Calculated properties

formula; symmetry; case; method; remark; result; expt.
orthorhombic TaGe₂ (tantalum digermanide); #70; -; r²SCAN; -; formation energy 0.0 eV/atom; -
cubic CdPd₂Zn; #225; -; r²SCAN; -; "mass per unit volume 10.45 g/cm³; avg. NN distance rNN 2.722 Å; a 6.286 Å; average distance from the Cd site to its 8 nearest neighbors 2.722 Å"; -
monoclinic Cs₂N₂F; #12; -; r²SCAN; -; "reflectivity R(λ = 589 nm) 4.589 %; refractive index at a wavelength of 589 nm 1.541; k (589 nm) 0.064; refractive index at a wavelength of 193 nm 1.622; k (193 nm) 0.017"; -
trigonal Ca₂Al₂S₅; #164; constrained to the Ca₂Al₂Se₅ lattice; rSCAN; -; calculated E_gap 1.7 eV; -
MnP-type nickel monosilicide; #62; +4.5% shear deformation between [001] and [010]; r²SCAN; -; "density of states within about 0.2 eV of the Fermi energy 0.274 states/eV per atom; energy difference ΔE with respect to the unstrained lattice 8.975 meV atom⁻¹; shearing stress (τ) 5.265 GPa"; -
Bi4Sb2Se3; P-3m1; -; rev-vdW-DF2; -; calculated E_gap 0.3 eV; -
VMn2GaO6; R3; -1.6% biaxial strain in the (0001) plane; r²SCAN; -; magnetization M 1.0 μ_B/atom; -
tetragonal Cs₂SnBr₄I₂; #139; -; BEEF-vdW; -; bulk elastic modulus 9 GPa; -
rhombohedral Sn₂Se₃Te; #160; -; r2SCAN+rVV10; -; formation energy -0.1 eV/atom; -
hexagonal RuNi₅Cu₂; #187; -; PET-OMat-S (machine-learned potential); -; bulk elastic modulus 194 GPa; -
monoclinic Sn₂SSe₃; #8; -; r2SCAN+D3(BJ); doubtful; hole effective mass (harmonic mean over directions) 0.618 m_e; -
hexagonal CaCuAs; #187; -; PET-OMAD-S (machine-learned potential); -; bulk elastic modulus 66 GPa; -
hexagonal TiPdNiAl; #187; (10-10) biaxial strain, ε = -2%; PBEsol; -; "energy difference ΔE with respect to the unstrained lattice 10.69 meV atom⁻¹; direction-averaged in-plane stress σip (positive for tension) -5.975 GPa"; -
C10H16N2O2; P-1; at 1 GPa; DD-RSH-CAM; -; calculated E_gap 6.0 eV; -
tetragonal MnAlSn; #129; collinear uudd ordering; PBEsol; -; "largest single-site spin moment (m_max) 2.149 μB; relative total energy (ferromagnetic start = 0) 58.95 meV per Mn atom; density of states within about 0.4 eV of the Fermi energy 0.608 states/eV per atom"; -
monoclinic Li₂YScS₄; #10; -; PBE0; -; calculated E_gap 3.3 eV; -
tetragonal S (elemental sulfur); #139; pressure: 1 GPa; r2SCAN+rVV10; -; "density of states within about 0.2 eV of the Fermi energy 0.305 states/eV per atom; mean carrier speed at the Fermi energy 9.390 10⁵ m/s"; -
beta′-MoO3; P21/c; at 1.5 GPa; PBEsol; -; volume 13 Å³ per atom; MoO3 (P21/c) at ambient pressure: volume = 13.34 Å³/atom (diffraction)
Y3Se4; R-3m; -; r2SCAN+rVV10; -; calculated E_gap 0.0 eV; -
trigonal W₂MoS₂Se₂Te₂; #156; -; r²SCAN; doubtful: it includes the strain energy of another functional's geometry; formation energy -0.6 eV/atom; -
cubic Ca₂C; #225; -; HSE06; -; volume 21 Å³ per atom; -
orthorhombic VAu₂; #63; (010) biaxial strain, ε = +2.4%; r²SCAN; -; volume 17 Å³ per atom; unstrained VAu2 (Cmcm): volume = 15.93 Å³/atom (diffraction)
U2PN2; I4/mmm; -; BEEF-vdW; -; formation energy -1.3 eV/atom; -
InSc2Ni; P4/mmm; -; PBEsol; -; calculated E_gap 0.0 eV; -